First-principles data

NiSeS (space group Pmn2₁, orthorhombic) by r²SCAN+rVV10 → volume 16.9 Å³ per atom
AlRuF6 (space group P21/c) by r2SCAN → volume 11.4 Å³ per atom
ordered CuHg₀.₅Zn₂.₅AlTe₅ (space group C2, monoclinic) by r²SCAN+rVV10 → volume 28.4 Å³ per atom
CdInBr₃ (cadmium indium bromide) (space group Pnma, orthorhombic) by r²SCAN+rVV10 → volume 29.4 Å³ per atom
ordered In₀.₆₂₅Ga₀.₂₅Al₀.₁₂₅As (space group P-4, tetragonal) by HSE06 → volume 26.2 Å³ per atom
TiTaAl2 (space group I4/mmm) by PBEsol → volume 16.0 Å³ per atom
Sr3MoO6 (space group R-3) by r2SCAN → volume 15.9 Å³ per atom
Ba3Rh2O9 (space group R-3c) by r2SCAN → volume 14.3 Å³ per atom
BeSiN₂ (space group Pmc2₁, orthorhombic) by HSE06 → volume 8.2 Å³ per atom; vs experiment: BeSiN2 (Pna21): volume 8.36 Å³/atom (diffraction)
HfGeS (space group P4/nmm, tetragonal) by r²SCAN+rVV10 → volume 17.2 Å³ per atom; vs experiment: volume 17.25 Å³/atom (diffraction)
PdTi₈As₄Te₈ (space group P3m1, trigonal) by r2SCAN → volume 23.5 Å³ per atom
La₄Os₂Si₂SbO₂Br (space group P4/nmm, tetragonal) by r²SCAN+rVV10 → volume 21.4 Å³ per atom